Calculated properties

At the r2SCAN+rVV10 level, GeMgS₂ [#186] shows a lowest optical-branch frequency at the BZ center (negative for an imaginary mode) of 25.55 cm^-1.
At the PBEsol level, HfPd₂Pt [#123] shows a Debye characteristic temperature from elastic data of 342.9 K.
According to PBEsol, Pd2Sn3 [P-3m1] (on the lattice of Pd2Ga3) has a lowest optical-branch frequency at the BZ center (negative for an imaginary mode) of 109.2 cm^-1.
According to PBEsol, Al₂N₄ScY [#10] has a hole effective mass (harmonic mean over directions) of 0.463 m_0, a shear modulus (VRH average) of 132.1 GPa, an E_Hill of 328.8 GPa, a ν_VRH of 0.245 and a longitudinal acoustic velocity (polycrystalline average) of 9.015 km s⁻¹.
At the HSE06 level, CdCu₂S₄Ti [#121] (-1.5% uniaxial strain along [100]) shows a computed Eg of 1.75 eV.
At the PET-OMat-S+D3(BJ) (machine-learned potential) level, CuP₂Te₂Tl₃ [#115] shows an elastic stiffness constant C44 of 27.07 GPa, a ν_VRH of 0.330, a longitudinal acoustic velocity (polycrystalline average) of 3.197 km s⁻¹, an isotropic aggregate VS of 1.609 km s⁻¹ and a Debye characteristic temperature from elastic data of 174.5 K.
According to r2SCAN, chalcopyrite magnesium silicon arsenide [#122] (at 0.5 GPa) (remark: without LO-TO splitting) has a highest phonon wavenumber at q = 0 (without LO–TO splitting) of 396 cm^-1.
At the HSE06 level, GaSc2Au [Fm-3m] shows a volume per atom of 19.4 Å^3/atom.
At the PET-OMat-S (machine-learned potential) level, Br₅ClNa₂Ru [#107] (remark: without LO-TO splitting) shows a highest phonon wavenumber at q = 0 (without LO–TO splitting) of 316 cm^-1.
At the HSE06 level, AlCuIrNb [#216] (on the lattice of NbCoCuAl) (remark: doubtful) shows a computed Eg^dir of 1.499 eV.
In experiments on BaSi2 (orthorhombic, Pnma), the highest zone-centre phonon is 486 cm⁻¹ (film, Raman microscopy). According to r2SCAN, BaSi₂ (barium silicide) [#191] (remark: without LO-TO splitting) has a highest phonon wavenumber at q = 0 (without LO–TO splitting) of 428 cm^-1.
According to r2SCAN+D3(BJ)-ATM, Cs₂F₄O₂W [#12] has an average electronic part of the relative permittivity of 2.628 and a static refractive index n(0) averaged over directions of 1.621.